Benchmark for K3NpO2F5 (I41/a)

Volume
- calculated, r2SCAN: 16.94 Å³/atom
- calculated, r²SCAN+U: 16.95 Å³/atom
- experiment: 17.12 Å³/atom (diffraction)